DFT results

| Formula | Symmetry | Case | experiment | Method | Remark | Result |
|---|---|---|---|---|---|---|
| rubidium gold iodide (RbAuI3) | C2/m, #12 | at the r2SCAN+rVV10 geometry | band gap = 1.11 eV (distorted double perovskite, monoclinic, powder absorption spectroscopy) | HLE17 | - | calculated band gap 0.45 eV |
| cadmium scandium sulfide (CdSc2S4) | Fd-3m, #227 | - | - | MS2 | - | ΔHf -1.71 eV atom⁻¹ |
| wolframite-type ferrous tungstate | - | - | volume = 11.31 Å³/atom (diffraction) | BLYP | - | V/N 11.6 Å³ per atom |
| holmium ferrite | Pnma, #62 | - | size of the birefringence = 0.042 (orthorhombic perovskite, at 633 nm) | HSEsol | of the electrons alone, at long wavelengths | refractive index (RI) 2.25; Δn 0.0546 |
| CsCl-type TmAu | - | - | - | HSE06, corrected for spin-orbit coupling | - | ΔHf -0.91 eV atom⁻¹ |
| calcium subnitride | R-3m, #166 | - | - | PBE+D3 | - | ΔHf -0.83 eV atom⁻¹ |
| Li2EuGeS4 | I-42m, #121 | - | - | DFT-PBEsol | - | V/N 19.6 Å³ per atom |
| Be4B | P4/nmm | - | - | rVV10 | - | stiffness matrix element C33 315 GPa; stiffness matrix element C44 177 GPa; stiffness matrix element C66 106 GPa |
| chalcopyrite AgFeSe2 | - | - | - | AM05 | - | V/N 22.8 Å³ per atom |
| Rb3Nb2AsSe11 | Cc, #9 | - | volume = 29.12 Å³/atom (diffraction) | LAK | - | V/N 31.2 Å³ per atom |
| rhombohedral TiF3 | R-3c | - | - | PBE0 | - | calculated band gap 3.28 eV |
| lithium metagermanate | Cmc21, #36 | - | - | revPBE | - | stiffness matrix element C33 118 GPa; stiffness matrix element C44 49.3 GPa; stiffness matrix element C66 34.5 GPa |
| EuWO4 | I41/a | - | - | revPBE+D3 | D3 may have made this false | V/N 14.3 Å³ per atom |
| nickel hexathiohypodiphosphate | C2/m, #12 | at the r2SCAN+rVV10 geometry | band gap = 1.6 eV | hybrid DFT (HSE06) | - | calculated Eg^dir 3.01 eV |
| orthorhombic potassium tetrathioantimonate | - | - | highest zone-centre phonon = 390 cm⁻¹ (powder, Raman) | DFT-PBE | without LO-TO splitting | highest Γ-point phonon frequency 362 cm⁻¹ |
| lead hexaferrite | P63/mmc, #194 | - | - | DFT (r2SCAN) | - | calculated Eg^dir 1.24 eV |
| hcp elemental erbium | - | - | saturation moment per atom = 9.1 μB (0 K) | BLYP | 4f moments left out | net magnetic moment μ 0.00 μB per atom |
| CoS2 | Pa-3 | - | - | DFT-PBEsol | - | orientation-averaged shear modulus G 90.4 GPa; effective isotropic Young modulus Y 223 GPa; Poisson's ratio of a randomly oriented polycrystal 0.234; stiffness matrix element C11 276 GPa; stiffness matrix element C12 72.3 GPa; stiffness matrix element C13 72.3 GPa |
| terbium manganite | Pnma, #62 | - | highest zone-centre phonon = 644.4 cm⁻¹ (orthorhombic perovskite, single crystal, 300 K, far-infrared reflectivity) | MS2 | without LO-TO splitting | highest Γ-point phonon frequency 664 cm⁻¹ |
| K4Si23 clathrate | - | - | - | optB86b-vdW | - | ΔHf -0.05 eV atom⁻¹ |
| pyrite-type manganese ditelluride | - | - | a = 6.94 Å (cP12) | AM05 | - | unit-cell edge length a 6.356 Å |
| spinel cadmium dichromium tetraoxide | - | - | - | RPBE | - | spin moment of chromium 2.43 Bohr magnetons |
| Heusler Pd2HfAl | Fm-3m, #225 | - | - | DFT (r2SCAN) | - | V/N 16.3 Å³ per atom |
| 1T-VSe2 | P-3m1 | - | - | LAK | - | ΔHf -0.73 eV atom⁻¹ |
| C15 TaV2 | Fd-3m, #227 | - | volume = 15.29 Å³/atom (diffraction) | RPBE | - | V/N 15.4 Å³ per atom |
| B20 MnSi | P213 | - | a = 4.557 Å (cubic) | r2SCAN+D4 | - | unit-cell edge length a 4.541 Å |
| U3Si | I4/mcm | - | - | LAK | in its own antiferromagnetic order | net magnetic moment μ 0.00 μB per atom |
| pyrite-type nickel diselenide | Pa-3, #205 | - | formation enthalpy = -108.78 kJ/mol, or -0.37582 eV/atom | PET-OMATPES (a learned potential that was trained on r2SCAN), at its own relaxed structure and not DFT's | - | ΔHf -0.29 eV atom⁻¹ |
| otavite (cadmium(II) carbonate) | - | - | bulk modulus = 98 GPa (powder, 295 K, X-ray P-V data to 7.3 GPa) | rVV10, Reuss's bound, as under hydrostatic pressure | - | bulk modulus B 92 GPa |
| rock salt praseodymium monoarsenide | - | - | a = 6 Å (NaCl type (B1)) | B3LYP | - | unit-cell edge length a 6.165 Å |
| C40 niobium disilicide | - | - | volume = 14.60 Å³/atom (diffraction) | BEEF-vdW | - | V/N 14.7 Å³ per atom |
| Fe2B2O5 | P-1 | - | band gap = 3.6 eV (absorption edge from diffuse reflectance) | PBE+D3 | D3 may have made this false | calculated Eg^dir 0.42 eV |